DFT results

compound; space group; case; theory; result; expt.
trigonal B2Sb6Ti9V; P312; -; DFT-PBEsol; compression modulus 136 GPa; -
Na4Al3HSi3O12; P-43n; (111) surface; DFT (r2SCAN); surface energy per unit area 1.12 J m⁻²; -
ScS2; P-1; -; DFT (r2SCAN); volume 20.2 Å^3/atom; -
monoclinic IKMg16Te31Zn15; Cm; -; HSEsol; formation energy from the elements -0.79 eV per atom; -
Ti2V4C5; P2/m; -; DFT (r2SCAN); "volumetric mass density 5.43 g/cm3; decomposition energy (negative if stable) 52 meV atom⁻¹; cohesive energy of the solid 6.73 eV per atom; electronic density of states at the Fermi level N(EF) 0.47 per eV per atom"; -
MgZnGeSeBrCl3; Pm; -; hybrid DFT (HSE06); "calculated minimum direct band gap 2.90 eV; calculated band gap with SOC 2.80 eV"; -
tetragonal CdKPt4Si2; I-42m; -; DFT (r2SCAN); formation energy from the elements -0.40 eV per atom; -
orthorhombic IrScZn; Cmcm; neutral Zn vacancy defect (v_Zn); DFT (r2SCAN); M_tot(with vacancy) − M_tot(pristine) 0.00 μ_B; -
tetragonal tin monotelluride; I4/m; -; r2SCAN+rVV10; formation energy from the elements -0.22 eV per atom; SnTe (Fm-3m): formation enthalpy -60.6 kJ/mol, or -0.314 eV per atom (give or take 0.043, at 298 K, by mass spectrometry of the vapour)
triclinic Li3O12Sb4; P-1; -; hybrid DFT (HSE06); calculated VBM–CBM gap 1.94 eV; -
Nb2Ni7; C2/m; -; DFT (r2SCAN); formation energy from the elements -0.22 eV per atom; -
triclinic CF6O2Te; P-1; (10-1) surface plane; r2SCAN+rVV10; surface energy per unit area 0.10 J m⁻²; -
rhombohedral MoN3TiV; R3; -; DFT (r2SCAN); net magnetization 0.00 μ_B/atom; -
RhB; P63/mmc; (11-23) surface; DFT (r2SCAN); work function Φ 4.90 eV; -
CsBa7Hf8N16; Amm2; -; DFT (r2SCAN); calculated VBM–CBM gap 0.00 eV; -
tetragonal Ag2AlGaSc4; P4/mmm; (112) surface plane; DFT (r2SCAN); surface energy per unit area 1.32 J m⁻²; -